First-principles data

Formula	Space group	measured	Theory	Volume per atom [Å³/atom]
WZ InP	-	InP (F-43m): volume 25.03 Å³/atom (diffraction)	r²SCAN+D3(BJ)-ATM	25
ordered Mg0.6Zn0.4O	C2/m	-	PBE	10
ordered Si0.5Sn0.5	R-3m	-	MACE-MPA-0 (machine-learned potential)	27
Ba2CaWO6	I4/m	volume 14.76 Å³/atom (diffraction)	r²SCAN	15
RuNi	P4/mmm	-	PBE	12
Sn3PbSe4	Pm-3m	-	MACE-MPA-0 (machine-learned potential)	28
ordered Sn0.2Ge0.8Se0.2Te0.8	R3m	-	PBEsol	26
ScInGa2O6	P-3m1	-	SevenNet-l3i5 (machine-learned potential)	12
L10 PdPt	P4/mmm	-	PBEsol	15
Au2O3	Fdd2	volume 12.95 Å³/atom (diffraction)	r²SCAN	13
Sr2SeS	P4/mmm	-	LDA	27
NbSb2O7F	Cmmm	-	LDA	12